[PBE] N2NbV (P3m1): frequency of the lowest Γ-point optical mode (negative values denote imaginary frequencies) = 119.0 cm-1
[PBE] ordered Sn0.5Si0.5O2 (Cmmm), (010) biaxial strain, ε = +3%: atomic volume = 11 Å³ per atom
[HSE06@PBE] SnSiC2 (P-4m2), +1.5% biaxial strain in the (110) plane: computed minimum direct energy gap = 2.709 eV
[rev-vdW-DF2] ordered VSe0.5Te1.5 (P3m1): near-Fermi-level density of states (DOS, window half-width ≈ 0.2 eV) = 0.478 states/eV per atom, spin polarization near E_F = -26.56 %, largest local magnetic moment (spin contribution) = 0.866 μ_B
[PET-OMAD-S (machine-learned potential)] N6Ta5W (Cm): atomic volume = 11 Å³ per atom
[PBEsol] Ti4NbN5 (C2/m), +2% biaxial strain in the (010) plane: near-Fermi-level density of states (DOS, window half-width ≈ 0.2 eV) = 0.431 states/eV per atom, strain energy per atom = 13.16 meV/atom, average in-plane normal stress (+ tensile, − compressive) = 11.15 GPa
[rev-vdW-DF2] HfPtTe4 (P2/m): near-Fermi-level density of states (DOS, window half-width ≈ 0.2 eV) = 0.393 states/eV per atom
[SevenNet-0 (machine-learned potential)] PtSSe, atomically thin sheet, isotropic in-plane strain of -0.8% (remark: without LO-TO splitting): highest phonon wavenumber at q = 0 (without LO–TO splitting) = 270 cm-1
[PBE] AsBi3Ca2Mg4 (Cm), uniaxial strain ∥ [001]: -1.2%: directionally averaged hole effective mass (harmonic mean) = 0.152 m_0, strain energy per atom = 0.808 meV/atom, uniaxial stress (tension positive) = -0.729 GPa
[LDA] O3-NaS2V (remark: doubtful: it includes the strain energy of another functional's geometry): total-energy difference E − E_R3m = -15.20 meV/atom
[rev-vdW-DF2] GeSc2Te4 (R3m): atomic volume = 29 Å³ per atom
[WC] ordered Hg0.5Zn0.5S (P63mc), uniaxial strain ∥ [11-20]: +2.4%: strain energy per atom = 1.733 meV/atom, uniaxial stress (tension positive) = 1.032 GPa
[PBE] Ba2BiO6Ta (R-3), uniaxial strain ∥ [1-100]: -2% (remark: doubtful: the cells may differ in a second way, such as a distortion that only some of them made, so their differences needn't come from the stated change): directionally averaged hole effective mass (harmonic mean) = 0.436 m_0, strain energy per atom = 0.100 meV/atom, uniaxial stress (tension positive) = -1.191 GPa
[PBE] baddeleyite (zirconia), +2% biaxial strain in (001), no Poisson relaxation: directionally averaged hole effective mass (harmonic mean) = 2.304 m_0
[r2SCAN] fluorite-type cobalt disilicide, external pressure of 6 GPa: lattice constant a = 5.264 angstrom, density ρ = 5.242 g/cm^3, mean NN distance = 2.279 angstrom, shortest Co–neighbor distance in the first coordination shell = 2.279 angstrom, maximum first-shell bond length around cobalt = 2.279 angstrom, (V − V_0)/V_0 = -2.787 % [experiment: CoSi2 (cubic, Fm-3m) at ambient pressure: a = 5.364 Å, density = 4.94 g/cm³ (theoretical density)]
[PBEsol] rock-salt InN (Fm-3m): bulk modulus K = 173 GPa [experiment: bulk modulus = 170 GPa (rocksalt)]
[MEAM (force field)] titanium nitride, uniaxial strain ∥ [111]: +0.5%: frequency of the lowest Γ-point optical mode (negative values denote imaginary frequencies) = 469.5 cm-1
[r2SCAN] ordered Cd0.2Zn0.8Te (I-4m2): conduction-band effective mass = 0.10 m_0
[PBEsol] CoCuPt2 (P2/m): density ρ = 16.04 g/cm^3, mean NN distance = 2.617 angstrom, lattice constant a = 4.528 angstrom, unit-cell edge length b = 2.676 angstrom, c-axis length = 4.687 angstrom, β angle of the conventional unit cell = 110.8 degrees
[LDA (VWN)] EuAg3Hg2 (Cmmm): largest local magnetic moment (spin contribution) = 6.780 μ_B
[PBEsol] Ge2NiPt3Si2 (Pm): shortest Pt–neighbor distance in the first coordination shell = 2.419 angstrom, maximum first-shell bond length around platinum = 3.023 angstrom
[GW (G₀W₀@PBE)] HfO6SnSr2 (Fm-3m): computed minimum direct energy gap = 5.668 eV
[WC] AsB2N (P-4m2), uniaxial strain ∥ [001]: -1%: atomic volume = 10 Å³ per atom
[r2SCAN] PbSSeSn, atomically thin sheet, isotropic in-plane strain of +0.75% (remark: doubtful): electron affinity χ = 2.5 eV
[PBEsol] mercury sulfide (P3121) (remark: doubtful): near-Fermi-level density of states (DOS, window half-width ≈ 0.4 eV) = 0.309 states/eV per atom
[PBEsol0] As6Ga5In (P3m1), uniaxial strain ∥ [0001]: -3%: computed energy gap = 1.5 eV
[HSE06@PBE] ordered Mg0.5Cd0.5Te (P3m1), (0001) biaxial strain, ε = +1.5%: computed minimum direct energy gap = 2.011 eV
[MACE-MPA-0 (machine-learned potential)] chromium niobate (Cmmm), uniaxial strain ∥ [010]: +0.75%: atomic volume = 11 Å³ per atom
[PBEsol] HfO8VZr2 (C222): E_form = -3.2 eV/atom
[GFN1-xTB (tight binding)] 15R-SiC (R3m), +2.4% biaxial strain in the (0001) plane: atomic volume = 12 Å³ per atom [experiment: unstrained SiC (P3m1): volume = 10.33 Å³/atom (diffraction)]
[PBEsol] TiCr3Al2C2 (P3m1): E_form = -0.4 eV/atom
[GFN1-xTB (tight binding)] Sn2Si7C (P1), -1.2% biaxial strain in the (001) plane: strain energy per atom = 2.696 meV/atom, average in-plane normal stress (+ tensile, − compressive) = -1.739 GPa